Simulation summary

formula & symmetry & system & method & V/N [Å^3/atom] & experimental value \\
\hline
NbSb2 & C2/m, No. 12 & (010) plane strained biaxially by -1.2% & PET-OMAD-S (machine-learned potential) & 21.9 & unstrained NbSb2 (C2/m): volume = 22.35 Å³/atom (diffraction) \\